Calculated properties

formula; symmetry; case; method; remark; result; experiment
Ni₂CuAl; Pmmn, No. 59; lattice fixed to that of Ni₂CuSn; r²SCAN; -; "mean nearest-neighbour distance 2.576 Å; avg. NN distance at the Al site (12 neighbors) 2.647 Å"; -
Zr₅Al₄; P6₃/mcm, No. 193; -; PET-OMat-S (machine-learned potential); -; formation energy per atom -0.43 eV per atom; formation enthalpy -468 kJ/mol (Knudsen effusion)
Al₃SiCP₂N; Pm, No. 6; lattice fixed to that of Ga₃SiCP₂N; HSE; -; theoretical direct gap Eg,dir 1.437 eV; -
Mg₂AgAlSe₄; I4̄2m, No. 121; -; GGA-PBEsol; -; theoretical direct gap Eg,dir 1.737 eV; -
Cu₂Te; P2₁/c, No. 14; -; rVV10; -; incompressibility 63 GPa; -
Ti₃MoGa₂; Cmmm, No. 65; -; GGA-PBEsol; -; theoretical energy band gap 0.00 eV; -
B₂PN; Amm2, No. 38; -; r²SCAN; doubtful: it includes the strain energy of another functional's geometry; formation energy per atom -0.33 eV per atom; -
CoIn₂; Fddd, No. 70; 10 GPa; r²SCAN; -; "unit cell dimension a 5.053 Å; b-axis lattice constant 9.160 Å; cell length c 17.22 Å; D_calc 9.621 g/cm³; mean nearest-neighbour distance 2.595 Å; distance from cobalt to the closest atom in its first coordination shell 2.583 Å"; "CoIn2 (CuMg2 type, Fddd) at ambient pressure: density 8.68 g/cm³; CoIn2 (Fddd): a = 5.3, b = 9.405, c = 17.858 Å (295 K, X-ray diffraction, on the paper's own axes)"